First-principles data

With SevenNet-l3i5 (machine-learned potential), we obtain for IrPd3Ge4 in Pm, monoclinic a mean atomic volume of 16.5 Å^3/atom. Calculations on TiPt2Al4 in R-3m, rhombohedral (ε_biax = -1.5% in the (11-20) plane) with PBEsol yield a mean atomic volume of 15.3 Å^3/atom. In the lab, unstrained WC (P-6m2) shows a volume of 10.32 Å³/atom (diffraction). Calculations on hexagonal WC in P-6m2, hexagonal (ε_[1-100] = +2.4%, uniaxial) with r²SCAN+SOC yield a mean atomic volume of 10.6 Å^3/atom. Calculations on Pd20AgAu3 in I4/mmm, tetragonal (ε_[110] = +1.6%, uniaxial) with EAM (force field) yield a mean atomic volume of 15.1 Å^3/atom. Calculations on MoRh8 in I4/mmm, tetragonal with GFN1-xTB (tight binding) yield a mean atomic volume of 14.8 Å^3/atom. Calculations on AgLaPt2Al2 in P-3m1, trigonal with SCAN+rVV10 yield a mean atomic volume of 18.8 Å^3/atom. As measured, unstrained AuIn2 (Fm-3m) has a volume of 22.91 Å³/atom (diffraction). With PET-MAD-S 1.6 (machine-learned potential), we obtain for AuIn2 in Pnma, orthorhombic (ε_biax = -2% in the (001) plane) a mean atomic volume of 22.1 Å^3/atom. Experimentally, unstrained Fe3Sn (P63/mmc) has a volume of 13.98 Å³/atom (diffraction). Calculations on Fe3Sn in P6_3/mmc, hexagonal (ε_biax = -0.5% in the (10-10) plane) with r2SCAN yield a mean atomic volume of 14.1 Å^3/atom. Calculations on ordered Mg0.5Zn0.5S0.5Se0.5 in P2/m, monoclinic (at 9 gigapascals) with HSE06 yield a mean atomic volume of 16.7 Å^3/atom. With r²SCAN+D3(BJ)-ATM, we obtain for ordered Zr0.5Ti0.5N in C2/m, monoclinic a mean atomic volume of 10.7 Å^3/atom. As measured, PdSi (Pnma) at ambient pressure has a volume of 14.65 Å³/atom (diffraction). Calculations on PdSi in Pm-3m, cubic (at 3 gigapascals) with OFR2 yield a mean atomic volume of 13.7 Å^3/atom. As measured, LaAs (Fm-3m) has a volume of 28.72 Å³/atom (diffraction). With MACE-MPA-0 (machine-learned potential), we obtain for LaAs in Pm-3m a mean atomic volume of 26.4 Å^3/atom.